crystal	space group	case	functional	remark	result	observed
NaHg2	P6/mmm	(10-10) surface, 9.0 Å film	revPBE	-	electronic density of states near the Fermi level (within about 0.2 eV) 0.287 states/eV per atom	-
hafnium(III) nitride	P6_3/mmc, #194	(10-10) facet, 10.9 Å slab	DFT-PBE	-	electronic density of states near the Fermi level (within about 0.2 eV) 0.389 states/eV per atom	-
NiPtV	C2/c, #15	(001) facet, 8.5 Å slab	DFT-PBEsol	-	electronic density of states near the Fermi level (within about 0.2 eV) 1.117 states/eV per atom	-
Al4CuRu	P2_1/m, #11	(100) facet, 12.4 Å slab	DFT-PBE	-	electronic density of states near the Fermi level (within about 0.2 eV) 0.465 states/eV per atom	-
B27 iron monoboride	-	(010) facet, 8.8 Å slab	DFT-PBE	-	electronic density of states near the Fermi level (within about 0.2 eV) 0.878 states/eV per atom; DOS spin polarization near EF -47.31 %; highest spin moment of any atom 1.607 Bohr magnetons	-
RuTiGe	-	slab cut parallel to the (001) plane, thickness ≈ 12 Å, indices referred to the ordered cell	rSCAN	-	electronic density of states near the Fermi level (within about 0.2 eV) 0.418 states/eV per atom	-
PtPBr	P3m1, #156	-	DFT (LDA)	-	electronic density of states near the Fermi level (within about 0.2 eV) 0.132 states/eV per atom	-
alpha-manganous sulfide	-	-	DFT-PBE	not the ground state	electronic density of states near the Fermi level (within about 0.2 eV) 0.497 states/eV per atom; avg. Fermi velocity vF 5.458 10⁵ m/s; DOS spin polarization near EF -0.57 %; highest spin moment of any atom 4.057 Bohr magnetons	ordered moment = 4.54 μB (powder, for Mn, 4.2 K, neutron diffraction)
cupric selenide	P6_3/mmc, #194	-	DFT-PBEsol	-	electronic density of states near the Fermi level (within about 0.2 eV) 0.620 states/eV per atom	-
FeAgAs	P4/nmm, #129	(001) facet, 18.3 Å slab	revPBE	doubtful	electronic density of states near the Fermi level (within about 0.2 eV) 0.487 states/eV per atom	-
aluminium	-	(110) facet, 5.7 Å slab	DFT-PBEsol	doubtful	electronic density of states near the Fermi level (within about 0.2 eV) 0.261 states/eV per atom	-
Ni2GeSi	P21/m	(010) surface, 8.5 Å film	DFT-PBE	-	electronic density of states near the Fermi level (within about 0.2 eV) 0.420 states/eV per atom	-
ScMnAu4	C2/m	(010) surface, 3.6 Å film	DFT (LDA)	-	electronic density of states near the Fermi level (within about 0.2 eV) 0.523 states/eV per atom; DOS spin polarization near EF -32.99 %; highest spin moment of any atom 4.053 Bohr magnetons	-
GaCa	Cmcm, #63	(100) facet, 5.9 Å slab	DFT-PBE	-	electronic density of states near the Fermi level (within about 0.2 eV) 0.428 states/eV per atom	-
MnP-type platinum monogermanide	Pnma, #62	-	DFT-PBE	-	electronic density of states near the Fermi level (within about 0.2 eV) 0.260 states/eV per atom	-
Cu	-	(110) film, about 10 Å thick	DFT-PBE	doubtful	electronic density of states near the Fermi level (within about 0.2 eV) 0.306 states/eV per atom	-
SbGaSe2Te	R3m	sheet, 2 layers	PBEsol+D3(BJ)	doubtful	electronic density of states near the Fermi level (within about 0.2 eV) 0.162 states/eV per atom	-
TiTa2C3	Immm, #71	(010) facet, 8.9 Å slab	DFT-PBE	-	electronic density of states near the Fermi level (within about 0.2 eV) 0.258 states/eV per atom	-
Ni4MoTi	C2/m, #12	(110) facet, 5.0 Å slab	DFT-r2SCAN	-	electronic density of states near the Fermi level (within about 0.2 eV) 1.152 states/eV per atom	-
AlB2-type ZrB2	P6/mmm	(11-20) surface, 6.3 Å film	DFT (LDA)	doubtful: the k-mesh, or the interpolation on it, may be too coarse	electronic density of states near the Fermi level (within about 0.2 eV) 0.397 states/eV per atom	-
VTaN2	Imm2, #44	(100) facet, 5.8 Å slab	DFT-PBEsol	-	electronic density of states near the Fermi level (within about 0.2 eV) 0.748 states/eV per atom	-
D022 vanadium trialuminide	I4/mmm, #139	(100) facet, 3.8 Å slab	DFT-PBEsol	-	electronic density of states near the Fermi level (within about 0.2 eV) 0.810 states/eV per atom; DOS spin polarization near EF -5.47 %; highest spin moment of any atom 1.380 Bohr magnetons	-
delta-Al3Ni2	-	(0001) facet, 14.8 Å slab	DFT-PBE	doubtful: the k-mesh, or the interpolation on it, may be too coarse	electronic density of states near the Fermi level (within about 0.2 eV) 0.261 states/eV per atom	-
BiSn	Cmce, #64	-	DFT-PBE	-	electronic density of states near the Fermi level (within about 0.2 eV) 0.524 states/eV per atom	-